DFT results

## Pb4Cd2Se3Te3 (Cm)
r²SCAN+rVV10 results
calculated width of the largest electronic gap close to EF: 0.623 eV
calculated ε(lowest unoccupied) − ε(highest occupied): 0.623 eV

## Ruddlesden-Popper Ba2ZrO4, Rb dopant on a Ba site (Rb_Ba), 1/10 substitution
HSE06 results
calculated width of the largest electronic gap close to EF: 4.373 eV
calculated ε(lowest unoccupied) − ε(highest occupied): 0.066 eV
total spin moment per cell: 1 μ_B
maximum atom-resolved spin moment: 0.328 μ_B

## geikielite (MgTiO3) (R-3), Au substituting for Ti, 1 in 14
r²SCAN+rVV10 results
calculated width of the largest electronic gap close to EF: 1.937 eV
calculated ε(lowest unoccupied) − ε(highest occupied): 0.000 eV
experiment: undoped MgTiO3 (geikielite, R-3): band gap = 3.7 eV

## natrochalcite-type NaH3Co2Mo2O10, F dopant on an O site (F_O) (next to 1 Mo), 1/20 substitution
HSE06 results
calculated width of the largest electronic gap close to EF: 2.501 eV
calculated ε(lowest unoccupied) − ε(highest occupied): 2.501 eV
total spin moment per cell: 11 μ_B
maximum atom-resolved spin moment: 2.689 μ_B

## Cd4S3Se (Pm)
PBEsol results
calculated width of the largest electronic gap close to EF: 0.853 eV
calculated ε(lowest unoccupied) − ε(highest occupied): 0.853 eV

## Na2AcYSe4 (P2/m)
r²SCAN0 results
calculated width of the largest electronic gap close to EF: 3.885 eV
calculated ε(lowest unoccupied) − ε(highest occupied): 3.885 eV

## La4Cu4O4SSe3 (P4mm), neutral S self-interstitial (S_i), 32-atom simulation cell
LDA results
calculated width of the largest electronic gap close to EF: 0.843 eV
calculated ε(lowest unoccupied) − ε(highest occupied): 0.843 eV

## CaScCuSe3 (Cmcm), Cd dopant on a Cu site (Cd_Cu), 1/6 substitution
AM05 results
calculated width of the largest electronic gap close to EF: 0.773 eV
calculated ε(lowest unoccupied) − ε(highest occupied): 0.000 eV

## GeSi11 (Fmm2), In dopant on a Si site (In_Si) (site 6 of 8), 1/33 substitution
HSE06 results
remark: doubtful: the cell may not be fully relaxed
calculated width of the largest electronic gap close to EF: 0.582 eV

## ZrSe2Br2 (C2/m)
GW (G0W0 from r²SCAN) results
calculated width of the largest electronic gap close to EF: 2.277 eV
calculated ε(lowest unoccupied) − ε(highest occupied): 2.277 eV

## SrP3 (C2/m)
BEEF-vdW results
calculated width of the largest electronic gap close to EF: 0.581 eV
calculated ε(lowest unoccupied) − ε(highest occupied): 0.581 eV

## MgAg2GeSe4 (I-4), Zn substituting for Ag (site 2 of 2), 1 in 8
SCAN+rVV10 results
calculated width of the largest electronic gap close to EF: 0.495 eV
calculated ε(lowest unoccupied) − ε(highest occupied): 0.000 eV

## SrY2O4 (strontium yttrium oxide) (Cmcm)
r²SCAN+D3(BJ) results
calculated width of the largest electronic gap close to EF: 3.664 eV
calculated ε(lowest unoccupied) − ε(highest occupied): 3.664 eV
experiment: SrY2O4 (Pnma): band gap = 6.1 eV (vacuum-ultraviolet reflectance)

## Y3Sc2GaN6 (Cm), neutral vacancy on the N sublattice (V_N) (next to 1 Sc and 5 Y), 36-atom simulation cell
PBEsol results
calculated width of the largest electronic gap close to EF: 0.864 eV
calculated ε(lowest unoccupied) − ε(highest occupied): 0.000 eV

## NaYP2O7 (sodium yttrium pyrophosphate) (P2_1), Sb dopant on a P site (Sb_P) (site 1 of 2), 1/8 substitution
PBEsol results
calculated width of the largest electronic gap close to EF: 3.575 eV
calculated ε(lowest unoccupied) − ε(highest occupied): 3.575 eV

## KAgZrF6 (P312)
optB86b-vdW results
calculated width of the largest electronic gap close to EF: 3.343 eV
calculated ε(lowest unoccupied) − ε(highest occupied): 3.343 eV

## α-strontium metasilicate, Ba dopant on a Sr site (Ba_Sr) (site 1 of 2), 1/6 substitution
r²SCANh results
calculated width of the largest electronic gap close to EF: 6.097 eV
calculated ε(lowest unoccupied) − ε(highest occupied): 6.097 eV

## ordered BaSe1.5S0.5 (P1)
DD-PBE0 results
calculated width of the largest electronic gap close to EF: 2.071 eV
calculated ε(lowest unoccupied) − ε(highest occupied): 2.071 eV

## Zn3Mo2O9 (P2_1/m), Ag dopant on a Mo site (Ag_Mo) (site 2 of 2), 1/4 substitution
HSE06 results
calculated width of the largest electronic gap close to EF: 2.654 eV
calculated ε(lowest unoccupied) − ε(highest occupied): 0.935 eV
total spin moment per cell: 1 μ_B
maximum atom-resolved spin moment: 0.572 μ_B

## Sc2Zn3O6 (R3m), neutral Zn vacancy (site 3 of 3), 44-atom cell
PBEsol results
remark: doubtful: the moment doesn't fit the electron count, so bands are partly filled on this k-mesh
calculated width of the largest electronic gap close to EF: 2.226 eV
calculated ε(lowest unoccupied) − ε(highest occupied): 0.000 eV

## Ga5AlAs5Sb (Cm)
GW (G0W0 from r²SCAN) results
calculated width of the largest electronic gap close to EF: 1.330 eV
calculated ε(lowest unoccupied) − ε(highest occupied): 1.330 eV

## RbFeSe2 (C2/c), neutral vacancy on the Fe sublattice (V_Fe), 32-atom simulation cell
HSE06 results
calculated width of the largest electronic gap close to EF: 0.573 eV
calculated ε(lowest unoccupied) − ε(highest occupied): 0.229 eV
total spin moment per cell: 4 μ_B
maximum atom-resolved spin moment: 3.704 μ_B

## CaMgP2Se6, neutral Mg on the P site (Mg_P) in a sheet, 30-atom simulation cell
AM05 results
remark: doubtful: the moment doesn't fit the electron count, so bands are partly filled on this k-mesh
calculated width of the largest electronic gap close to EF: 1.727 eV
calculated ε(lowest unoccupied) − ε(highest occupied): 0.000 eV

## chalcopyrite zinc tin arsenide (I-42d), Ta dopant on a Zn site (Ta_Zn), dopant: Ta, 10%
r2SCAN results
calculated width of the largest electronic gap close to EF: 0.464 eV
calculated ε(lowest unoccupied) − ε(highest occupied): 0.000 eV
experiment: undoped ZnSnAs2 (I-42d): band gap = 0.7 eV